Computed values

## InAlN2 (Pmn21)
r2SCAN meta-GGA results
calculated lowest direct band-gap energy E$_{dir}$: 1.487 eV
lab value: Al0.5In0.5N (alloy, wurtzite, P63mc): optical gap 2.56 eV (film, sputtered on sapphire, degenerate n-type 10^20-10^21 cm-3, Burstein-Moss shifted)

## 3R-copper indium oxide, under biaxial strain of +2.25% in the (0001) plane, other dimensions fixed
PBE0 results
calculated lowest direct band-gap energy E$_{dir}$: 2.944 eV

## ordered In$_{0.4}$Al$_{0.6}$N (R$\bar{3}$m, #166), biaxially strained by +1.2% in the (0001) plane
DFT-LDA results
calculated lowest direct band-gap energy E$_{dir}$: 2.038 eV

## Ga$_2$Ca$_3$O$_5$Cl$_2$ (I4/mmm, #139), uniaxially strained by +1% along [110]
PBE+D3 results
calculated lowest direct band-gap energy E$_{dir}$: 3.223 eV

## PtZrS$_4$, 2D form
DFT-LDA results
calculated lowest direct band-gap energy E$_{dir}$: 0.947 eV

## PbCsClI$_2$ (Pmmm, #47)
GW (G0W0 from PBE) results
calculated lowest direct band-gap energy E$_{dir}$: 3.647 eV

## PtNa$_2$O$_2$ (Immm, #71), under biaxial strain of +2.4% in the (001) plane, other dimensions fixed
DFT (PBEsol) results
calculated lowest direct band-gap energy E$_{dir}$: 1.608 eV

## Cd$_2$MgO$_3$ (P$\bar{3}$m1, #164), under biaxial strain of +2% in the (0001) plane, other dimensions fixed
GLLB-SC results
calculated lowest direct band-gap energy E$_{dir}$: 1.841 eV

## BaSrHf2O6 (P4/mmm), +1% biaxial strain in the (100) plane
DFT (PBEsol) results
calculated lowest direct band-gap energy E$_{dir}$: 3.753 eV

## Cd$_3$Se$_2$Te (Cmc2$_1$, #36), biaxially strained by -2% in the (010) plane
HSE06@PBE results
calculated lowest direct band-gap energy E$_{dir}$: 0.973 eV

## zincblende zinc monoselenide (F$\bar{4}$3m, #216)
PBE+D3(BJ) results
calculated lowest direct band-gap energy E$_{dir}$: 1.336 eV
lab value: band gap 2.6 eV (cubic)

## Pb$_3$Si$_3$N$_8$ (R3, #146), cell parameters taken from Ge$_3$Si$_3$N$_8$
HSE06@PBE results
calculated lowest direct band-gap energy E$_{dir}$: 2.567 eV

## CdCO3 (Pnma), on the lattice of SrCO3
DFT (PBE) results
calculated lowest direct band-gap energy E$_{dir}$: 2.378 eV

## dicesium tin hexaiodide double perovskite, uniaxially strained by +1% along [111]
GLLB-SC results
calculated lowest direct band-gap energy E$_{dir}$: 1.022 eV

## ordered Ga$_{0.75}$Al$_{0.25}$N (P3m1, #156)
PBE0@PBE results
calculated lowest direct band-gap energy E$_{dir}$: 4.318 eV
lab value: Ga0.75Al0.25N (alloy, P63mc): band gap 3.95 eV (film, 106 nm, 300 K, spectroscopic ellipsometry)

## ordered NaBr$_{0.75}$Cl$_{0.25}$ (Pm$\bar{3}$m, #221), under 2 GPa pressure
HSE06 hybrid DFT results
calculated lowest direct band-gap energy E$_{dir}$: 5.776 eV

## NaSbTe2 (R-3m), +1.2% uniaxial strain along [0001]
HSE06@PBE results
calculated lowest direct band-gap energy E$_{dir}$: 1.536 eV
lab value: unstrained NaSbTe2 (alloy, Fm-3m): band gap 0.47 eV

## hexagonal lithium iodate, uniaxially strained by +1% along [0001]
HSE06 hybrid DFT results
calculated lowest direct band-gap energy E$_{dir}$: 4.958 eV

## Y3AlO6 (Cm)
HSE06@PBE results
calculated lowest direct band-gap energy E$_{dir}$: 5.632 eV

## ordered Zr$_{0.5}$Hf$_{0.5}$O$_2$ (P$\bar{4}$m2, #115), cell parameters taken from ZrTiO$_4$
DFT (PBE) results
calculated lowest direct band-gap energy E$_{dir}$: 4.499 eV

## Ta2O5 (I4/mmm)
HSEsol results
calculated lowest direct band-gap energy E$_{dir}$: 3.050 eV
lab value: Ta2O5 (Amm2): band gap 4.0 eV (powder, diffuse reflectance)

## KCsTeCl$_6$ (F$\bar{4}$3m, #216), biaxially strained by +4.5% in the (111) plane
r²SCAN+D3(BJ) results
calculated lowest direct band-gap energy E$_{dir}$: 3.008 eV

## NaCl-type strontium monoselenide
r2SCAN meta-GGA results
calculated lowest direct band-gap energy E$_{dir}$: 3.249 eV
lab value: smallest direct gap 4.47 eV (NaCl type, single crystal, 2 K, direct gap at X point)

## lithium bismuthate (LiBiO$_3$) (P2$_1$/c, #14)
HSE06 hybrid DFT results
calculated lowest direct band-gap energy E$_{dir}$: 1.937 eV
lab value: LiBiO3 (Pccn): optical gap 1.63 eV (diffuse reflectance)